Simulation summary

Within r2SCAN+U, hexagonal MoO₃ [P6₃, no. 173] is found to have a calculated band gap of 2.51 eV. When MoO3 (orthorhombic layered, Pnma) is measured, the band gap is 3.0 eV.
Within HSE, orthorhombic Cd₂InO₂(BO₃) [Pbam, no. 55] is found to have a calculated band gap of 2.87 eV.
chalcopyrite AgAlS₂ [I4̄2d, no. 122] was studied in r2SCAN+rVV10, where its calculated band gap equals 2.50 eV. In the lab, AgAlS2 (I-42d) shows a band gap of 3.13 eV (chalcopyrite).
Within HSE, SbAsTe3 [P31c] is found to have a calculated band gap of 0.66 eV.
tetragonal NaBeAsO₄ [I4̄, no. 82] was studied in r²SCAN, where its calculated band gap equals 5.25 eV.
tetragonal BaBeTe₂ [I4̄2d, no. 122] was studied in HSE, where its calculated band gap equals 1.56 eV.
monoclinic Sr₂AgAlAs₂Se [P2/m, no. 10] was studied in HSE, where its calculated band gap equals 1.15 eV.
tetragonal La₅Te₄ [I4/m, no. 87] was studied in r²SCAN, where its calculated band gap equals 0.00 eV.
Within r²SCAN, cubic FeCoSb [F4̄3m, no. 216] is found to have a calculated band gap of 0.00 eV.
Within r²SCAN, tetragonal Hf₄TaGe₃ [I4/mcm, no. 140] is found to have a calculated band gap of 0.00 eV.
Sr2SnSe5 [P21212] was studied in HSE, where its calculated band gap equals 1.75 eV.
orthorhombic ZnCoVO₄ [Imma, no. 74] was studied in r2SCAN+U, where its calculated band gap equals 1.31 eV.
orthorhombic SrGa₄Se₇ [Pmn2₁, no. 31] was studied in HSE, where its calculated band gap equals 2.76 eV.
Within HSE, monoclinic Ba₄CeMn₃(PO₄)₈ [C2/m, no. 12] is found to have a calculated band gap of 3.31 eV.
rhombohedral ZrOSe [R3̄m, no. 166] was studied in r2SCAN+rVV10, where its calculated band gap equals 1.49 eV.
Within HSE, tetragonal Be₄Sb₂Te₃ [I4₁/amd, no. 141] is found to have a calculated band gap of 1.48 eV.
Within HSE, monoclinic Na₂BiInS₄ [P2/c, no. 13] is found to have a calculated band gap of 2.52 eV.
orthorhombic K₂SnCl₄·H₂O [Pnma, no. 62] was studied in r2SCAN+rVV10, where its calculated band gap equals 3.71 eV.
Li3Ag14HBr18 [P31m] was studied in HSE, where its calculated band gap equals 2.52 eV.
orthorhombic Rb₃BO₃ [Cmcm, no. 63] was studied in r²SCAN, where its calculated band gap equals 1.97 eV.
Within r²SCAN, Cu15TaNb4S20 [P-4] is found to have a calculated band gap of 1.86 eV.
Within r2SCAN+rVV10, NiAuBe [P4mm] is found to have a calculated band gap of 0.00 eV.
Within DD-RSH-CAM, trigonal AlVO₄ [P3₁21, no. 152] is found to have a calculated band gap of 7.89 eV.
Within r²SCAN, cubic Ni₂Pd [Fd3̄m, no. 227] is found to have a calculated band gap of 0.00 eV.